First-principles data

Task: estimate the PET-OMat-S (machine-learned potential) result for MgCN2 (P63/mmc).
Answer: volume 11.2 Å³ per atom

Q: What does GGA-PBEsol give for CaCu2O3 (Pmmn) (-0.5% biaxial strain in the (001) plane)?
A: The volume is 12.1 Å³ per atom.

Q: What does MACE-MPA-0 (machine-learned potential) give for Lu2HfN2S2 (I4/mmm)?
A: The volume is 16.5 Å³ per atom.

As measured, AgGaS2 (I-42d) has a volume of 21.15 Å³/atom (diffraction).
Task: estimate the SevenNet-l3i5 (machine-learned potential) result for AgGaS2 (Amm2).
Answer: volume 22.7 Å³ per atom

Q: What does HSE give for YPt2B2C (I4/mmm) (+2% uniaxial strain along [001])?
A: The volume is 12.9 Å³ per atom.

Q: What does AM05+U give for Li2BaCrO4 (I-42m)?
A: The volume is 13.0 Å³ per atom.

Task: estimate the PET-OMat-S (machine-learned potential) result for Fe2Pd3Ni3 (Pm) (-1.5% biaxial strain in the (001) plane).
Answer: volume 12.6 Å³ per atom

Task: estimate the SevenNet-l3i5 (machine-learned potential) result for Co2Pd2SbAs (P4mm).
Answer: volume 15.1 Å³ per atom

Task: estimate the r²SCAN result for BaSrNi2Sn2 (Cm) (+1.5% biaxial strain in the (001) plane).
Answer: volume 27.0 Å³ per atom

Task: estimate the DFT-LDA result for Fe3Ni2 (P4/mmm).
Answer: volume 10.4 Å³ per atom

Task: estimate the SCAN result for Al2GeS (I-42d) (at 4 GPa).
Answer: volume 20.8 Å³ per atom

Task: estimate the MACE-MPA-0 (machine-learned potential) result for FeAu4PdSb (P4/mmm) (remark: not the ground state).
Answer: volume 19.2 Å³ per atom

Q: What does PET-OMat-S (machine-learned potential) give for Ni4PtAl3 (P4/mmm)?
A: The volume is 12.3 Å³ per atom.

Task: estimate the GGA-PBEsol result for La3CuHfS7 (P63).
Answer: volume 22.6 Å³ per atom

Task: estimate the r²SCAN result for Ti2Ru7 (Fmmm).
Answer: volume 14.5 Å³ per atom

Experiment gives TaSi2 (P6422) a volume of 14.47 Å³/atom (diffraction).
Task: estimate the DFT-LDA result for TaSi2 (Cmcm).
Answer: volume 14.6 Å³ per atom